rhombohedral V2O3(10-11), 6.0 Å slab
functional: PBEsol
calculated band gap Eg: 0.00 eV
measured: bulk V2O3 (phase not stated): band gap = 0.66 eV (70 K)

ordered AgIn0.5Ga0.5Te2 (space group I-42m)
functional: r2SCAN+D3(BJ)-ATM
calculated band gap Eg: 0.20 eV
measured: AgIn0.5Ga0.5Te2 (alloy, I-42d): band gap = 1.12 eV (film, 295 K, optical absorption edge)

CdMg2S2Se (space group Cm)
functional: PBEsol
calculated band gap Eg: 1.52 eV

TiMo4S8Se2 (space group Cm)
functional: HSE06+D3(BJ)
calculated band gap Eg: 0.00 eV

copper aluminum fluoride CuAlF6 (space group R-3), (11-20)-oriented surface, 9.7 Å slab
functional: HSE06
calculated band gap Eg: 2.20 eV

Sn4SbAs3S2Te8 (space group Cm)
functional: rev-vdW-DF2
remark: doubtful: the gap is so narrow that the bands may be crossed or inverted
calculated band gap Eg: 0.12 eV

ordered Hf0.5Zr0.25Ti0.25N(11-20) (space group R-3m), 6.3 Å slab
functional: HSE06
calculated band gap Eg: 0.00 eV

magnesium lutetium germanide MgLu2Ge2 (space group P4/mbm), (100)-oriented surface, 10.6 Å slab
functional: HSE06
calculated band gap Eg: 0.00 eV

aluminum bismuth oxide AlBiO3 (space group C2/m)
functional: WC
calculated band gap Eg: 2.55 eV

α-Fe2O3(11-20), 4.7 Å slab
functional: HSEsol
calculated band gap Eg: 0.72 eV
measured: bulk Fe2O3 (hematite (alpha), R-3c): band gap = 1.87 eV (powder, UV-visible diffuse reflectance spectroscopy)

Zr6CN2 (space group P-31m)
functional: HSE06
calculated band gap Eg: 0.00 eV

Sr3AgIn (space group Cmcm)
functional: r2SCAN
calculated band gap Eg: 0.00 eV

TiNb3C2P2(11-20) (space group P3m1), 8.1 Å slab
functional: HSE12s
calculated band gap Eg: 0.00 eV

barium silver copper antimonide BaAgCuSb2 (space group P4/nmm), (100)-oriented surface, 7.1 Å slab
functional: HISS
calculated band gap Eg: 0.00 eV

zirconium tantalum carbide Zr3Ta2C5 (space group C2/m)
functional: HSEsol
calculated band gap Eg: 0.00 eV

Zr3NiCu2Al3 intermetallic (space group P-62m)
functional: HISS
calculated band gap Eg: 0.00 eV

ordered AlP0.2As0.2Sb0.6(11-20) (space group R3m), 6.3 Å slab
functional: r2SCAN
calculated band gap Eg: 0.39 eV

Ca3Co4Ga2 intermetallic (space group C2/m), (010)-oriented surface, 4.1 Å slab
functional: HSE06
calculated band gap Eg: 0.00 eV

BaRuP (space group P4/nmm), (101) surface, 14.9 Å film
functional: optB88-vdW
calculated band gap Eg: 0.00 eV

Mn2Ga2Sn intermetallic (space group P-3m1), (0001)-oriented surface, 14.9 Å slab
functional: PBEsol
calculated band gap Eg: 0.00 eV

ZnSeF(100) (space group C2), 6.8 Å slab
functional: r2SCAN
calculated band gap Eg: 1.35 eV

TaPt2 intermetallic (space group Immm), (110)-oriented surface, 11.4 Å slab
functional: BLYP
calculated band gap Eg: 0.00 eV

vanadium selenide V2Se3 (space group P21/m)
functional: HSE06
calculated band gap Eg: 0.00 eV

Ag2HgGeS3Se (space group Cm)
functional: HSE06
calculated band gap Eg: 1.06 eV